Mg2SiO4 [P-3m1], +1% biaxial strain in the (0001) plane / DSH / computed band gap: 8.71 eV; vs measured: unstrained Mg2SiO4 (forsterite, Pnma): band gap 7.8 eV
rhombohedral Al3B4N7 [R3m] / optB88-vdW (remark: doubtful: it includes the strain energy of another functional's geometry) / formation energy: -1.14 eV/atom
orthorhombic CuO3Si [Pmma], ε_biax = +1% in the (001) plane / PBEsol+SOC (remark: not the ground state) / net magnetic moment: 0.20 μB/atom
monoclinic HfPtS8Sn2 [C2/m] / BEEF-vdW (remark: without LO-TO splitting) / highest zone-center phonon frequency: 329 cm-1
NiAs-type IrSn, 1.5 GPa / GAM / volume: 20.1 Å³/atom; vs measured: IrSn (P63/mmc) at ambient pressure: volume 19.05 Å³/atom (diffraction)
trigonal S2SeSn2Te [P3m1], at the lattice parameters of Ti2S2SeTe / rVV10 / density of states within about 0.2 eV of the Fermi level: 0.372 states/eV per atom
tetragonal GaHf4Pb [I422] / MACE-MPA-0 (machine-learned potential) / volume: 21.4 Å³/atom
monoclinic CsH5K2Tl2 [C2/m] / HSE / computed smallest direct gap: 1.471 eV / hole mass (harmonic mean over directions): 0.713 m_e
orthorhombic Al3Cu2Pt [Cmmm] / PET-OMat-S (machine-learned potential) / bulk modulus: 132 GPa
Cd4TaNbN6 [C2] / r²SCAN / mean electron effective mass: 0.47 m_e
hexagonal Al6PtSi2 [P-62m] / r²SCAN / volume: 16.1 Å³/atom
rhombohedral AsB3N2 [R32] / rev-vdW-DF2 / volume: 13.3 Å³/atom
orthorhombic GeHfO8Pb2 [Cmm2] / GGA-PBEsol (remark: doubtful: the gap is so narrow that the bands may be inverted) / hole mass (harmonic mean over directions): 1.791 m_e
monoclinic As2BiCd2SbSn2 [C2] / PET-MAD-S 1.6 (machine-learned potential) / volume: 32.1 Å³/atom
orthorhombic AlLuO3 [Imma] / r²SCAN / density: 8.368 g/cm³ / mean distance to the nearest neighbour: 1.945 Å / lattice constant a: 5.167 Å / lattice constant b: 7.413 Å / lattice constant c: 5.179 Å / mean distance from the Lu site to its 5 nearest neighbours: 2.252 Å; vs measured: AlLuO3 (perovskite, Pnma): density 8.34 g/cm³ (single crystal)
tetragonal AsMg2Na2Sb [P4mm], SL with (m, n) = (1, 1) / r²SCAN / hole mass (harmonic mean over directions): 0.466 m_e